Compound; Space group; System; Method; Remark; Result; lab value
TiGeO₄; Cmmm, orthorhombic; -; r2SCAN; -; E_form -2.56 eV/atom; -
NiZr₆Te₂; P6̄2m, hexagonal; +3.6% biaxial strain in the (0001) plane; RPBE; -; calculated bandgap energy 0.00 eV; -
SnFe₃; Fm3̄m, cubic; -; PBE; -; "single-crystal elastic constant C12 136.2 GPa; single-crystal elastic constant C44 90.81 GPa; maximum local spin moment 2.632 μ_B; isotropic Poisson ratio (VRH) 0.375"; SnFe3 (P63/mmc): ordered moment 2.27 μB (single crystal, for Fe, 2 K, SQUID saturation magnetisation per Fe)
MoHfN₂; P3̄m1, trigonal; -2% biaxial strain in the (10-10) plane; PBE; doubtful; ⟨vF⟩ 3.340 10⁵ m/s; -
GaBP₂; R3m, rhombohedral; -; PET-OMAD-S (machine-learned potential); -; "shear modulus (VRH average) 65.10 GPa; VRH-averaged elastic modulus E 162.7 GPa; single-crystal elastic constant C11 189.7 GPa; single-crystal elastic constant C12 60.54 GPa; single-crystal elastic constant C13 56.98 GPa; single-crystal elastic constant C33 254.4 GPa"; -
Mo₂S₃Te; Imm2, orthorhombic; -; PBE+D3(BJ); -; volume per atom 19.2 Å3/atom; -
SnMgO₂; P3m1, trigonal; -; PET-OMat-S (machine-learned potential); -; volume per atom 16.0 Å3/atom; -
MoRu₄NbC₆; P6̄m2, hexagonal; -; PBEsol; -; E_form 0.29 eV/atom; -
PtTi₂ZrSi₄; Pm, monoclinic; -; PET-OMat-S (machine-learned potential); -; volume per atom 15.7 Å3/atom; -
Al₂TlKCl₈; Cmmm, orthorhombic; -; vdW-DF-cx; -; lowest Γ-point phonon frequency excluding acoustic modes (imaginary reported as negative) -68.67 cm-1; -
Ni₃CoSi₂; Pmc2₁, orthorhombic; +4.5% shear strain between [100] and [010]; LDA; -; "density of states within about 0.4 eV of the Fermi energy 0.494 states/eV per atom; total energy per atom referenced to zero strain 6.195 meV/atom; shearing stress (τ) 4.259 GPa"; -
Pt₂Hf₂SSe₇; P3m1, trigonal; +1.5% biaxial strain in the (0001) plane, other dimensions held; PBE+D3(BJ); -; "density of states within about 0.4 eV of the Fermi energy 0.150 states/eV per atom; total energy per atom referenced to zero strain 5.052 meV/atom; ⟨σ∥⟩ (tension positive) 2.462 GPa"; -
Nb₅TaN₆; R32, rhombohedral; at 3 GPa; PBE; -; "cell length a 5.107 angstrom; c 17.26 angstrom; density 9.320 g cm⁻³; average nearest-neighbour interatomic distance 2.223 angstrom"; -
Al₈Mn₄La; I4/mmm, tetragonal; -; PW91; -; "density of states within about 0.4 eV of the Fermi energy 0.685 states/eV per atom; DOS spin polarization near EF -16.26 %; maximum local spin moment 2.155 μ_B"; -
GaInSb₂; P3m1, trigonal; -; LDA; -; volume per atom 30.7 Å3/atom; -
WTa₄N₅; P6̄m2, hexagonal; -1% uniaxial strain along [0001]; r2SCAN; -; mean strain normal to the load axis 0.233 %; -